Calculated properties

MoNb2ZrB4 (R-3m, #166) by DFT (PBEsol) → theoretical band gap Eg 0.00 eV
In2Ga3P5 (Cm) by GLLB-SC → theoretical band gap Eg 2.05 eV; vs measured: Ga0.6In0.4P (alloy, F-43m): optical gap = 1.85 eV (continuous film 3-3.5 nm thick on GaP(111), ion-implanted and annealed, light absorption edge extrapolation)
CoSr2B2O6 (C2/m, #12) by hybrid DFT (HSE06) → theoretical band gap Eg 4.56 eV; vs measured: band gap = 3.5 eV (powder, UV-vis diffuse reflectance)
Sn5Co2Sc4 (C2/m, #12) by DFT (PBEsol) → theoretical band gap Eg 0.00 eV
ZnHg4Se2Te3 (I-4m2), on the lattice of CdHg4Se2Te3 by DFT (PBEsol) → theoretical band gap Eg 0.00 eV
CO2 (carbon dioxide) (P42/mnm, #136), external pressure of 4 GPa by rVV10 → theoretical band gap Eg 6.26 eV
As6WO12 (R-3) by hybrid DFT (HSE06) → theoretical band gap Eg 3.81 eV
TaTcIrAl (P42/mmc) by hybrid DFT (HSE06) → theoretical band gap Eg 0.00 eV